Computed values

Q: What does PET-OMat-S (machine-learned potential) give for YLuSi2O7 (C2/m) (-1.5% biaxial strain in the (100) plane)?
A: The strain-induced change in total energy is 3.902 meV/atom and the avg. in-plane stress (+ = tension) is -3.219 GPa.

Q: What does PET-OMAD-S (machine-learned potential) give for cubic RbZnF3 (biaxially strained by +2% in the (110) plane)?
A: The strain-induced change in total energy is 4.545 meV/atom and the avg. in-plane stress (+ = tension) is 2.556 GPa.

Task: estimate the PBE result for β-GaInO3.
Answer: mean bond length between the In site and its 6 nearest neighbours 2.204 Å

Task: estimate the PW91 result for the cadmium mercury telluride CdHg5Te6 (C2, monoclinic).
Answer: calculated energy gap 0.51 eV

Task: estimate the EDIP (force field) result for 4H-SiC (biaxially strained by -1.6% in the (11-20) plane).
Answer: cell volume per atom 10.1 Å3/atom
In the lab, unstrained SiC (R3m) shows a volume of 10.36 Å³/atom (diffraction).

Task: estimate the WC result for the yttrium indium aluminum nitride Y2In3AlN6 (Cm, monoclinic).
Answer: effective mass of electrons 0.09 m₀

Task: estimate the rigid-ion Morse (force field) result for cubic ZrO2 (pressurized to 4 GPa).
Answer: minimum optical phonon frequency ω_min at the Γ point (imaginary modes negative) 452.9 cm-1

Task: estimate the PET-OMAD-S (machine-learned potential) result for LiAg3Cl2Br2 (P4mm, tetragonal).
Answer: cell volume per atom 21.2 Å3/atom

Task: estimate the HSE06@PBE result for a sheet of PtTe2 (+2% biaxial strain in its plane).
Answer: calculated energy gap 1.15 eV

Task: estimate the GFN1-xTB (tight binding) result for In2AlP2As (P3m1, trigonal).
Answer: minimum optical phonon frequency ω_min at the Γ point (imaginary modes negative) 24.43 cm-1

Q: What does LDA give for the strontium tin bromide SrSnBr4 (P4/nmm, tetragonal)?
A: The harmonic mean of the directional hole effective masses is 0.958 m₀.

Q: What does LDA give for FeCo2Pd (P4/mmm) (on the lattice of FeCo2Ni)?
A: The near-Fermi-level density of states (DOS, window half-width ≈ 0.2 eV) is 0.963 states/eV per atom, the Fermi-surface average of vF is 3.191 10⁵ m/s, the spin polarization P close to the Fermi level is -34.43 % and the maximum spin magnetic moment on a single atom is 2.510 Bohr magnetons.

Task: estimate the PBE result for CdMn3Te4 (P-3m1).
Answer: magnetization M 0.62 Bohr magnetons per atom

Task: estimate the PW91 result for BaSr2MgGe2O8 (P-3m1, trigonal).
Answer: effective mass of electrons 0.38 m₀

Task: estimate the PET-OMat-S (machine-learned potential) result for In4PAsSb2 (Pmm2, orthorhombic).
Answer: Voigt–Reuss–Hill shear modulus 21.53 GPa, Young's modulus E in the Hill approximation 55.35 GPa, VRH Poisson's ratio 0.286, hardness (Vickers, empirical estimate) 3.250 GPa, longitudinal sound velocity vl (polycrystalline) 3.704 km s⁻¹ and transverse wave speed cT in a polycrystalline solid 2.029 km s⁻¹

Q: What does r2SCAN give for CrB-type HfAl?
A: The maximum distance from Hf to its first-shell neighbors is 3.276 Å.